First-principles data

1. ordered CdSn0.5Ge0.5O3 (space group R3), on the lattice of Zn2SnGeO6: PBEsol average nearest-neighbor distance 1.923 Å, mean distance d_avg of the 3 nearest atoms from the Cd site 2.103 Å
2. Ba2ZrSnO6 (space group P4/mmm), +1.2% biaxial strain in the (110) plane: SevenNet-0 (machine-learned potential) E(ε) − E(0) 3.849 meV atom⁻¹, mean biaxial stress (tension positive) 3.341 GPa
3. ordered Hf0.75Ti0.25O2 (space group Pmm2): LDA crystallographic density Dx 8.577 g cm⁻³, average nearest-neighbor distance 1.994 Å, a 6.651 Å, b-axis lattice constant 6.661 Å, lattice parameter c 6.218 Å
4. spinel cobalt orthosilicate, +2.4% biaxial strain in the (110) plane, other dimensions held: PBEsol N(E) within ~0.4 eV of EF 0.579 states/eV per atom, spin polarization near the Fermi level -99.63 %, largest local magnetic moment (spin contribution) 2.549 μB, mean biaxial stress (tension positive) 10.71 GPa [experimental value: unstrained Co2SiO4 (orthorhombic, Pnma): ordered moment 3.3 μB (for Co, 4.2 K)]
5. orthorhombic MgSiN2 (space group Pna21), +1% biaxial strain in the (010) plane: PBEsol a 5.329 Å, b-axis lattice constant 6.417 Å, lattice parameter c 5.044 Å, crystallographic density Dx 3.096 g cm⁻³, average nearest-neighbor distance 1.832 Å, minimum first-shell distance around Mg 2.078 Å [experimental value: MgSiN2 (Pna21): a = 5.271, b = 6.469, c = 4.984 Å (10 K, time-of-flight neutron powder diffraction, on the paper's own axes); unstrained MgSiN2 (Pna21): density 3.12 g/cm³ (X-ray density, X-ray powder diffraction)]
6. InGa4AlAs6 (space group P3m1), -1% uniaxial strain along [0001]: HSE06@PBE calculated energy gap 1.03 eV
7. lead iodide, nanosheet, -1% biaxial strain in its plane: PBE0@PBE electron affinity (EA) 3.12 eV
8. Na3Cl2Br (space group P-6m2): revPBE+D3(BJ) calculated energy gap 4.13 eV
9. VFeP (space group F-43m): PBEsol (remark: without LO-TO splitting) ω_max(Γ) 378 cm⁻¹
10. Ti2V2CN (space group C2/m): PBEsol ΔHf -0.95 eV per atom
11. potassium tetrafluoropalladate(II) (space group P4/mmm): LDA average high-frequency dielectric constant 2.338, direction-averaged n(0) 1.529
12. Cs2YAuCl6 (space group Fm-3m): PBE0@PBE calculated energy gap 4.20 eV